DFT results

* trigonal molybdenum sulfide selenide (MoSeS) (P3̄m1), +0.8% biaxial strain parallel to (0001): rev-vdW-DF2 calculated energy gap 0.5 eV; vs expt.: MoSeS (P3m1): band gap 1.96 eV (film, 1 layer, 13 K, scanning tunnelling spectroscopy)
* wurtzite lithium fluoride: PBEsol calculated energy gap 7.6 eV; vs expt.: LiF (NaCl structure, Fm-3m): band gap 13.6 eV